DFT results

crystal	symmetry	system	theory	remark	result	measured
C2 Nb1 Ta1	R-3m, No. 166	at 5 GPa	r2SCAN meta-GGA	doubtful: it includes the strain energy of another functional's geometry	enthalpy relative to the P-6m2 structure -186.6 meV/atom	-
Ge2 Si2 Ti1 V1	F222, No. 22	-	PET-OMat-S (machine-learned potential)	-	formation energy -0.4 eV per atom	-
Al1 Bi1 O3	P4mm, No. 99	-	GW (G₀W₀@PBE)	-	calculated band gap 2.8 eV	-
Heusler Co2MnGa	-	at 12 GPa	DFT (PBEsol)	-	lattice constant a 5.542 Å; density 9.464 g/cm³; mean distance to the nearest neighbour 2.400 Å; shortest distance from Mn to its first shell of neighbours 2.400 Å; longest distance from Mn to its first shell of neighbours 2.400 Å; change in volume -4.766 %	Co2MnGa (L21, Fm-3m) at ambient pressure: a = 5.77 Å (298 K)
Pb2 Te3 Zn1	I-4m2, No. 119	-	DFT (PBEsol)	-	density 6.155 g/cm³; mean distance to the nearest neighbour 2.882 Å; lattice constant a 4.554 Å; lattice constant c 22.44 Å; mean distance from the Pb site to its 4 nearest neighbours 3.100 Å	-
Hg2SSe	Cm	-	DFT (PBE)	-	formation energy -0.2 eV per atom	-
Al1 Be1	P-6m2, No. 187	at 2 GPa	r2SCAN meta-GGA	-	density of states within about 0.2 eV of the Fermi level 0.368 states/eV per atom; mean Fermi velocity 12.37 10⁵ m/s	-
Ru	Fm-3m	-	r2SCAN meta-GGA	-	density of states within about 0.2 eV of the Fermi level 1.036 states/eV per atom; mean Fermi velocity 7.106 10⁵ m/s; shear modulus (Hill average) 201.8 GPa; Young's modulus (Hill average) 504.1 GPa; elastic constant C11 511.8 GPa; elastic constant C12 245.9 GPa	Ru (P63/mmc): shear modulus = 172 GPa; Ru (cph, P63/mmc): Young's modulus = 417 GPa
zinc-blende GaN	-	+1% biaxial strain in the (110) plane	GFN1-xTB (tight binding)	-	energy relative to the unstrained cell 1.597 meV/atom; mean in-plane stress, positive in tension 1.947 GPa	-
GaAl5As6	Cm	-2% uniaxial strain along [100]	DFT (PBE)	-	volume 23 Å³ per atom	-
Fe1 Na1 O2	R-3m, No. 166	spins alternating (11-20) planes	WC	-	largest spin moment on one atom 1.035 μB	Fe1 Na1 O2 (β, Pna21): ordered moment = 4.2 μB (for Fe, 290 K)
W	-	-	WC	-	bulk modulus 324 GPa	bulk modulus = 300 GPa (bcc, single crystal, 298 K, derived from measured single-crystal elastic constants)
HfTa2Mo3C6	Pm	-	PET-OMat-S (machine-learned potential)	-	volume 11 Å³ per atom	-
C3 N4 Nb5 V2	Imm2, No. 44	-1.2% biaxial strain in the (001) plane	PET-OMAD-S (machine-learned potential)	-	volume 10 Å³ per atom	-
Ba1 Cu2 O2	I4_1/amd, No. 141	-3% biaxial strain in the (100) plane	LDA+U	-	volume 15 Å³ per atom	unstrained Ba1 Cu2 O2 (I41/amd): volume = 16.48 Å³/atom (diffraction)
Ba1 Ca1 Mg4 P4	P2/m, No. 10	+3% biaxial strain in the (100) plane, other dimensions held	DFT (PBEsol)	-	electron effective mass 0.36 electron masses	-